crystal, space group, case, method, remark, result, expt.
Ba₂SrAl₂As₄, #12, "(010) facet, 8.3 Å film", r2SCAN, -, VBM depth below vacuum 3.22 eV, -
L12 Ag₃In, -, -, LDA+SOC, -, density of states within about 0.2 eV of the Fermi energy 0.308 states/eV per atom; average Fermi velocity 11.82 10⁵ m/s, -
La₂Cr₂CSi₂, #139, "(100) facet, 7.9 Å film", PBEsol, -, density of states within about 0.2 eV of the Fermi energy 0.811 states/eV per atom; spin polarisation in the vicinity of the Fermi level 10.26 %; largest local magnetic moment (spin contribution) 1.381 μB, -
Zr₃Co₂Cu₃, #189, "(101̄0) facet, 11.3 Å film", PBEsol, -, surface formation energy 2.31 J/m2, -
rutile-type CrO₂, -, -, HSE06, -, largest local magnetic moment (spin contribution) 2.285 μB, -
TiWRu3Co3, P4mm, "neutral Ti-on-Co antisite (next to 6 Co, 2 Ru, 2 Ti and 2 W), 32-atom cell, from the pure elements", r2SCAN, -, defect formation energy -0.24 eV, -
MnPt₄Ni₅, #83, "(110) facet, 8.4 Å film", r2SCAN, doubtful, spin polarisation in the vicinity of the Fermi level -44.43 %, -
Co₅Si₃, #193, -, PBEsol+DMFT, -, max. long-lived d moment (PM state) 0.369 μB; largest equal-time local magnetic moment of any d shell 1.407 μB, -
BaSbAs, #156, "(112̄0) facet, 7.2 Å film", PET-OMAD-S (machine-learned potential), doubtful, surface formation energy 0.34 J/m2, -
Ba4Ni4SiGe7, Cm, -, PBEsol, -, D_calc 6.576 g/cm3; mean NN distance 2.611 Å; unit cell dimension a 9.138 Å; lattice constant b 8.437 Å; unit-cell edge length c 8.947 Å; conventional-cell β 104.8 deg, -
LiLaO2, P4/nmm, -, PBEsol, -, calculated band gap 1.15 eV, -
HgSb2, P-3m1, -, PBEsol, -, density of states within about 0.4 eV of the Fermi energy 0.411 states/eV per atom, -
Sr4As2Te, Fd-3m, "Ba substituting for Sr, 12.5% Ba", HSE06, -, unit cell dimension a 13.34 Å; mean distance between the dopant and its 4 nearest neighbours 3.278 Å; change in cell volume per atom 1.892 %, -
ordered In₀.₅Ga₀.₅BAs₂, #1, "(010) facet, 7.4 Å film", HISS, -, EA 4.30 eV, -
ordered Cs₀.₅Na₂.₅Bi, #156, -, LDA, -, Hill shear modulus 8.45 GPa; VRH Young's modulus 21.57 GPa; stiffness matrix element C11 37.16 GPa; stiffness matrix element C12 13.86 GPa; stiffness matrix element C13 7.07 GPa; stiffness matrix element C33 21.59 GPa, -
K₃Ba₆Bi₂SbO₃, #12, -, HSE06, -, calculated band gap 0.74 eV, -
chalcopyrite ZnSnAs2, I-42d, -, PBEsol, -, incompressibility 62 GPa, -
Ni₃GeS₂Se₂, #5, "point defect Au_Ni (site 2 of 2), 1 in 12", HSE06, -, density of states within about 0.4 eV of the Fermi energy 0.538 states/eV per atom, -
Ti₆GaSi, #187, -, optB88-vdW, -, density of states within about 0.4 eV of the Fermi energy 1.028 states/eV per atom, -
HfZr₂Se₃Te₂S, #8, -, r²SCAN-L, doubtful: it includes the strain energy of another functional's geometry, formation energy -1.36 eV atom⁻¹, -
Pt₅TlP, #123, "neutral point defect Nᵢ, 28-atom cell", PBEsol, -, density of states within about 0.4 eV of the Fermi energy 0.322 states/eV per atom, -
SrNiSi, #198, -, LDA, -, density of states within about 0.4 eV of the Fermi energy 0.336 states/eV per atom, -
Sc₃Ir₂Zn, #123, "neutral point defect Ir_Zn, 24-atom cell", vdW-DF2, -, density of states within about 0.4 eV of the Fermi energy 0.512 states/eV per atom, -
MgZnGa, #187, "(112̄0) facet, 8.7 Å film", r²SCAN+D3(BJ), -, WF 4.26 eV, -
Ba3SrRh4Co4Sn8, I4mm, -, r2SCAN, -, atomic volume 22.0 Å³ per atom, -
Ta₅Pt₃, #65, -, r2SCAN, -, formation energy -0.49 eV atom⁻¹, -
Fe₇Co, #139, -, MEAM (force field), -, Hill shear modulus 82.13 GPa; VRH Young's modulus 214.7 GPa; stiffness matrix element C11 332.1 GPa; stiffness matrix element C12 69.31 GPa; stiffness matrix element C13 152.6 GPa; stiffness matrix element C33 252.2 GPa, -
Ga₄Al₂N₅As, #156, -, r²SCAN+D4, -, density of states within about 0.4 eV of the Fermi energy 0.083 states/eV per atom, -
SrMgAg, #62, "(100) facet, 7.7 Å film", LDA, -, calculated band gap 0.00 eV, -
Ba₄Ru₃O₁₀, #64, -, WC, -, density of states within about 0.4 eV of the Fermi energy 0.526 states/eV per atom; spin polarisation in the vicinity of the Fermi level -14.34 %; largest local magnetic moment (spin contribution) 0.898 μB, "ordered moment = 1 μB (for Ru, roughly, the largest, on the Ru at the trimers' ends)"
Nb5W, C2/m, -, WC, -, density of states within about 0.4 eV of the Fermi energy 1.182 states/eV per atom, -
Zn2Ga2N2SO, Pm, -, HSEsol, -, calculated band gap 1.43 eV, -